Calculated properties

Calculations on HgAlSbTe [R3m, no. 160] with r2SCAN+rVV10 yield a mean atomic volume of 32 Å^3/atom.
With optB86b-vdW, we obtain for hafnium tetrafluoride [I4/mmm, no. 139] a mean atomic volume of 13 Å^3/atom. In the lab, HfF4 (C2/c) shows a volume of 11.89 Å³/atom (diffraction).
With r2SCAN+rVV10, we obtain for Rb₂MgHgCdTe₄ [I222, no. 23] a mean atomic volume of 36 Å^3/atom.
Calculations on Ba3GaS4Cl [Pnma] with r2SCAN yield a mean atomic volume of 28 Å^3/atom. In the lab, Ba3GaS4Cl (Pnma) shows a volume of 27.44 Å³/atom (153 K, diffraction).
Calculations on Ag₂AlBO₄ [I4̄, no. 82] with B3LYP yield a mean atomic volume of 11 Å^3/atom.
Calculations on Cr₃Si₄ [I4/mmm, no. 139] with r2SCAN yield a mean atomic volume of 12 Å^3/atom.
With r2SCAN, we obtain for silver indium sulfide [P2₁2₁2₁, no. 19] a mean atomic volume of 25 Å^3/atom. Measurements on AgInS2 (R-3m) find a volume of 19.76 Å³/atom (diffraction).
With r2SCAN+U, we obtain for CaNpO4 [C2/m] a mean atomic volume of 13 Å^3/atom.